{"compound": "VCo3N", "space_group": "P4/mmm", "method": "MACE-MPA-0 (machine-learned potential)", "volume [Å³/atom]": 10.3}
{"compound": "t-ZrO2", "method": "revPBE", "volume [Å³/atom]": 11.8, "measured": "volume 11.16 Å³/atom (diffraction)"}
{"compound": "Nb2WMo3S6Se6", "space_group": "P-62m", "method": "GFN1-xTB (tight binding)", "remark": "doubtful: it relaxed to a cell whose proportions differ from the given one's by over 8%", "volume [Å³/atom]": 17.9}
{"compound": "Li2TaNbO6", "space_group": "R3", "method": "DFT (r2SCAN)", "volume [Å³/atom]": 10.5}
{"compound": "Ga4AlIn3P8", "space_group": "Pm", "method": "DFT-PBEsol", "volume [Å³/atom]": 22.0}
{"compound": "Sn2S3Se", "space_group": "Pmc2_1", "method": "PET-OMat-S+D3(BJ) (machine-learned potential)", "volume [Å³/atom]": 23.5}
{"compound": "La2RuMnSi2", "space_group": "P-4m2", "method": "MACE-MPA-0 (machine-learned potential)", "volume [Å³/atom]": 21.4}
{"compound": "CdBiO2Br", "space_group": "P2_1/m", "method": "PBE+D3", "volume [Å³/atom]": 21.0}